Calculated properties

[r²SCAN] Ca2InS4 (space group P-1): K0 = 39 GPa
[r²SCAN] tetragonal MgCdSi₂P₄ (space group I4̄, #82): K0 = 81 GPa
[r²SCAN] Pd3Pt2Cu6 (space group R-3m): K0 = 189 GPa
[r²SCAN] BaZn3(CO3)4 (space group R32): K0 = 110 GPa
[r²SCAN] lacunar spinel GaTi₄S₈: K0 = 70 GPa
[r²SCAN+U] BaMn3Ti18O38 (space group P-1): K0 = 178 GPa
[r²SCAN] orthorhombic TaNiSi (space group Pnma, #62): K0 = 238 GPa
[r²SCAN+rVV10] HfP2O6F2 (space group P-3m1): K0 = 39 GPa
[r²SCAN+rVV10] rhombohedral La₂IrTe (space group R3̄m, #166): K0 = 70 GPa
[r²SCAN+rVV10] orthorhombic MnSnS₃ (space group Pnma, #62): K0 = 37 GPa
[r²SCAN+U+rVV10] orthorhombic FeOCl (space group Pmmn, #59): K0 = 44 GPa; vs lab value: bulk modulus = 45 GPa (FeOCl type, 6 K, XRD equation of state)
[r²SCAN+U] triclinic Mn₂FeMoO₆ (space group P1, #1): K0 = 162 GPa
[r²SCAN] CoMn2N2 (space group I4/mmm): K0 = 145 GPa
[r²SCAN+U] tetragonal BaYCuCoO₅ (space group P4mm, #99): K0 = 126 GPa
[r²SCAN] hexagonal Sr₄Ta₂O₉ (space group P6₃/m, #176): K0 = 96 GPa
[r²SCAN] Pd2PtGa (space group P4/mbm): K0 = 191 GPa
[r²SCAN] half-Heusler YPdSb: K0 = 96 GPa
[r²SCAN] BaSi2 (space group P4332): K0 = 57 GPa; vs lab value: BaSi2 (Pnma): bulk modulus = 27.94 GPa (powder, high-pressure X-ray diffraction)
[r²SCAN] TaPd6Ag (space group P4/mmm): K0 = 182 GPa
[r²SCAN] monoclinic Sc₆GeSi₂Se₃ (space group C2/m, #12): K0 = 80 GPa
[r²SCAN] orthorhombic TbNiAl₂ (space group Cmcm, #63): K0 = 97 GPa
[r²SCAN] tetragonal Zr₂CuAl (space group P4/mmm, #123): K0 = 115 GPa
[r²SCAN] Cu6SnSi (space group Pmm2): K0 = 139 GPa
[r²SCAN+U] phosphophyllite (Zn₂Fe(PO₄)₂·4H₂O): K0 = 57 GPa
[r²SCAN] monoclinic Y₃Si₂O₆Cl₅ (space group C2/m, #12): K0 = 59 GPa
[r²SCAN+U] cubic Rb₂KCrF₆ (space group Fm3̄m, #225): K0 = 43 GPa
[r²SCAN] tetragonal La₄AgAl₃ (space group P4/mmm, #123): K0 = 50 GPa
[r²SCAN] monoclinic Co₇NiP₄ (space group Pm, #6): K0 = 214 GPa
[r²SCAN] cubic Y₁₂Fe₆Al (space group Im3̄, #204): K0 = 54 GPa
[r²SCAN] hexagonal Y₃PdIn₃Ge₂ (space group P6̄2m, #189): K0 = 82 GPa
[r²SCAN+rVV10] rhombohedral CaLaPTe (space group R3m, #160): K0 = 56 GPa
[r²SCAN] monoclinic Hf₄Rh₅Pt (space group C2/m, #12): K0 = 207 GPa